Calculated properties

C$_{16}$H$_4$F$_6$P$_2$Te$_2$ (No. 2) / r2SCAN+rVV10 / harmonic average of the effective mass of holes over crystal directions: 1.406 m_0
Ni$_9$Fe$_2$Cr (No. 123) / DFT-PBEsol / incompressibility: 227 GPa
enargite-type Cu$_3$PSe$_4$, +3% strain applied along the [100] axis / DFT (LDA) (remark: doubtful: the gap is so narrow that the bands may be crossed or inverted) / calculated VBM–CBM gap: 0.1 eV [experimental value: unstrained Cu3PSe4 (Pmn21): band gap = 1.35 eV (optical band gap)]
SnZn$_2$Ag$_4$SiO$_8$ (No. 1), under biaxial strain of -2.4% in the (100) plane / DFT-r2SCAN / calculated VBM–CBM gap: 0.4 eV
Zr$_5$S$_4$ (No. 87), under biaxial strain of +1.5% in the (001) plane / DFT (LDA) / N(E) within ~0.2 eV of E$_F$: 0.752 states/eV per atom
FeCoMn (Pnma), +2% uniaxial strain along [010] / DFT-HSE06 / calculated VBM–CBM gap: 0.0 eV
La$_4$As$_2$SbBi (No. 10), -1.2% strain applied along the [100] axis / DFT-HSE06 / calculated VBM–CBM gap: 0.0 eV
Ga$_6$AuSr (No. 123) / DFT (LDA) / cell volume per atom: 19 Å3/atom
Ge4STe3 (R3m) / DFT-r2SCAN / cell volume per atom: 27 Å3/atom
InCuGe$_2$O$_6$ (No. 146) / DFT-r2SCAN / N(E) within ~0.2 eV of E$_F$: 0.435 states/eV per atom
RhFeCrGe (No. 216) / DFT-PBEsol (remark: doubtful: the cell is unstable against strain in DFT) / single-crystal elastic constant C11: 194.6 GPa / single-crystal elastic constant C12: 252.7 GPa / single-crystal elastic constant C44: 112.4 GPa
Sn$_3$SiS$_4$Se$_4$ (No. 10), +1.5% biaxial strain in (100), no Poisson relaxation / HLE17 / effective mass of electrons: 0.50 m_0
Y4N2STeSe (P-1), P-1 order with 80% unlike pairs / DFT-r2SCAN / formation energy: -2.1 eV atom⁻¹
C$_{34}$H$_{22}$S$_4$ (No. 12), at 1.5 GPa / SCC-DFTB+LJ (tight binding) / harmonic average of the effective mass of holes over crystal directions: 2.703 m_0
Ga$_4$C$_3$ (No. 166) / DFT-r2SCAN / calculated VBM–CBM gap: 0.5 eV
Y2SnC (P63/mmc), -1.2% uniaxial strain along [11-20] / DFT-r2SCAN / N(E) within ~0.2 eV of E$_F$: 0.319 states/eV per atom / strain energy per atom: 1.512 meV atom⁻¹ / uniaxial stress (+ tensile, − compressive): -1.727 GPa
Sn$_8$Au$_2$Pd$_3$Co (No. 6) / DFT-r2SCAN / cell volume per atom: 21 Å3/atom
HfNiAgAl (F-43m) / SevenNet-0 (machine-learned potential) / incompressibility: 130 GPa
C10H12Cl2AgN4O2 (P-1, no. 2) / rVV10 (remark: doubtful: a missing or small moment may come from starting with too little spin, or none) / N(E) within ~0.4 eV of E$_F$: 0.089 states/eV per atom
Ni$_2$Rh$_5$Re (No. 139), at 16 GPa / MACE-MPA-0 (machine-learned potential) / cell volume per atom: 13 Å3/atom
CrFrSe$_2$ (No. 166) / DFT-HSE06 / harmonic average of the effective mass of holes over crystal directions: 0.480 m_0 / Voigt–Reuss–Hill shear modulus: 28.88 GPa / Hill-averaged Young's modulus: 71.35 GPa / single-crystal elastic constant C11: 88.23 GPa / single-crystal elastic constant C12: 20.97 GPa / single-crystal elastic constant C13: 23.80 GPa
monoclinic Cu$_2$SiS$_3$ (No. 9) / DFT-HSE06 / calculated density: 3.925 g cm⁻³ / average nearest-neighbor distance: 2.173 Å / unit-cell edge length a: 6.338 Å / unit-cell edge length b: 11.21 Å / unit-cell parameter c: 6.285 Å / conventional unit-cell parameter β: 107.8 degrees [experimental value: density = 3.63 g/cm³ (low-temperature), a = 5.29, c = 10.156 Å (low-temperature form, 298 K, on the paper's own axes)]
Ni2SnSb (P-6m2), +1.5% biaxial strain in the (11-20) plane / PBEsol+DMFT / maximum PM-phase persistent d-shell moment: 0.066 μ_B / instantaneous d-shell moment (maximum over sites): 0.964 μ_B / m*/m$_{band}$: 1.244
CuRuMg$_2$ (No. 123) / DFT-PBEsol / N(E) within ~0.2 eV of E$_F$: 0.443 states/eV per atom / average electron speed at the Fermi level: 4.588 10⁵ m/s
RhCoRu$_6$Sc$_8$ (No. 65), +3% strain applied along the [010] axis / DFT-r2SCAN / unit-cell edge length a: 6.327 Å / unit-cell edge length b: 13.14 Å / unit-cell parameter c: 6.338 Å / calculated density: 7.111 g cm⁻³ / average nearest-neighbor distance: 2.768 Å / shortest Ru–X distance (X in the first shell): 2.761 Å
Ti$_4$Zr$_2$GeAs$_2$ (No. 38), at 4.5 GPa / DFT-HSE06 / calculated VBM–CBM gap: 0.0 eV
Ba6Ni5O15 (R32), at 9 GPa / DFT-HSE06 / max. atomic spin moment m$_s$: 1.686 μ_B
MnNa$_2$F$_6$ (No. 162) / MGGAC / max. atomic spin moment m$_s$: 2.779 μ_B
C$_4$H$_3$N$_3$ (No. 7) / r2SCAN+D3(BJ) (remark: doubtful) / unit-cell edge length b: 3.651 Å [experimental value: a = 5.723, b = 3.696, c = 10.244 Å (158 K, on the paper's own axes)]
NiAs-type CoAs / DFT-PBEsol / calculated VBM–CBM gap: 0.0 eV [experimental value: CoAs (Pnma): band gap = 0 eV (a metal, no gap)]
As$_2$STe$_2$ (No. 166) / optB88-vdW / calculated VBM–CBM gap: 0.6 eV
RhSc$_2$Lu$_4$O$_{12}$ (No. 1) / r2SCAN+rVV10 / net magnetization: 0.2 μB/atom